First-principles data

YScGa2N4 (P4mm), fixed YScIn2N4 cell by HSE06 (remark: without LO-TO splitting) -> highest optical phonon frequency at Γ 722 cm-1
chalcopyrite MgSnAs2 (I-42d) by PBEsol (remark: without LO-TO splitting) -> highest optical phonon frequency at Γ 283 cm-1
LaAg2Zn (R-3m) by PBEsol (remark: without LO-TO splitting) -> highest optical phonon frequency at Γ 161 cm-1
AgAuAl2Se4 (I-4) by PBEsol (remark: without LO-TO splitting) -> highest optical phonon frequency at Γ 347 cm-1
Ti3AlC (Pm-3m), +2.25% uniaxial strain along [110] by optB88-vdW (remark: without LO-TO splitting) -> highest optical phonon frequency at Γ 691 cm-1
TaWMoP3 (R3) by r²SCAN (remark: without LO-TO splitting) -> highest optical phonon frequency at Γ 406 cm-1
InBiO2 (R-3m) by HSE06 (remark: without LO-TO splitting) -> highest optical phonon frequency at Γ 544 cm-1
Rb2SICl3Br2 (Fmm2) by r²SCAN (remark: without LO-TO splitting) -> highest optical phonon frequency at Γ 316 cm-1
LaRhP (I41md), -2.4% uniaxial strain along [110] by HSE06 (remark: without LO-TO splitting) -> highest optical phonon frequency at Γ 328 cm-1
Mn2CoGa (F-43m), +3.6% isotropic strain within the (001) plane by SevenNet-l3i5 (machine-learned potential) (remark: without LO-TO splitting) -> highest optical phonon frequency at Γ 213 cm-1
RhPtAl2 (Cmmm), fixed RhNiAl2 cell by PBEsol (remark: without LO-TO splitting) -> highest optical phonon frequency at Γ 375 cm-1
Ir2CuGa (Fm-3m) by HSE06 (remark: without LO-TO splitting) -> highest optical phonon frequency at Γ 233 cm-1
AlN (R3m) by r²SCAN (remark: without LO-TO splitting) -> highest optical phonon frequency at Γ 873 cm-1; vs measured: AlN (F-43m): highest zone-centre phonon = 646 cm⁻¹ (film, infrared spectroscopic ellipsometry)
Ti2PtCuAl2 (P-6m2) by HSE06 (remark: without LO-TO splitting) -> highest optical phonon frequency at Γ 358 cm-1
MgCdZn2 (I4/mmm) by r²SCAN (remark: without LO-TO splitting) -> highest optical phonon frequency at Γ 227 cm-1
HfTi2V6Mn3 (Immm), -3.6% isotropic strain within the (001) plane by r²SCAN (remark: without LO-TO splitting) -> highest optical phonon frequency at Γ 326 cm-1